ordered PtTe0.5S1.5 (#164) by rVV10 => bulk modulus K 48 GPa
Al3MgSr2 (#8) by MACE-MPA-0 (machine-learned potential) => bulk modulus K 38 GPa
AlInLi2Se3S (#1) by MACE-MPA-0 (machine-learned potential) => bulk modulus K 34 GPa
MgHgZn2Se4 (P-4m2) by HISS => bulk modulus K 60 GPa
AgAs2F12 (P-1) by rVV10 => bulk modulus K 19 GPa
Rh2In3Sn (Fmm2) by GGA-PBEsol => bulk modulus K 111 GPa
Be3Hg3Se4Te2 (#156) by GGA-PBEsol => bulk modulus K 54 GPa
PdLaO4 (#2) by r²SCAN => bulk modulus K 98 GPa
Pt3YB (#99) by PET-OMAD-S (machine-learned potential) => bulk modulus K 190 GPa; vs experiment: bulk modulus 185 GPa (synchrotron powder XRD in a diamond anvil cell with He)
CoIrRuTa (#47) by PET-OMat-S (machine-learned potential) => bulk modulus K 265 GPa
Zn3CdSe2Te2 (#6) by Stillinger-Weber (force field) => bulk modulus K 64 GPa
V2Re (P-3m1) by PET-MAD-S 1.6 (machine-learned potential) => bulk modulus K 188 GPa
InPbCsCl6 (#149) by AM05 => bulk modulus K 12 GPa
GaLa7O12 (#1) by SevenNet-l3i5 (machine-learned potential) => bulk modulus K 90 GPa
AlVO4 (aluminium vanadate) (#63) by GGA-PBEsol => bulk modulus K 114 GPa
In7NP6 (I-4m2) by PET-OMAD-S (machine-learned potential) => bulk modulus K 72 GPa
BaInAlGe2 (P3m1) by MACE-MPA-0 (machine-learned potential) => bulk modulus K 43 GPa
LuKO2 (#194) by MACE-MPA-0 (machine-learned potential) => bulk modulus K 86 GPa
Pd3Ba2 (#71) by MACE-MPA-0 (machine-learned potential) => bulk modulus K 48 GPa
K2Cs2OCl2 (#139) by GGA-PBEsol => bulk modulus K 16 GPa
GaAgP2Se5S (#1) by rVV10 => bulk modulus K 30 GPa
RbPN2 (#227) by PET-OMat-S (machine-learned potential) => bulk modulus K 152 GPa
Mg3HgO4 (Imm2) by MACE-MPA-0 (machine-learned potential) (remark: doubtful: the cell is unstable against strain in DFT) => bulk modulus K 101 GPa
NiWTi2 (#123) by HSE => bulk modulus K 184 GPa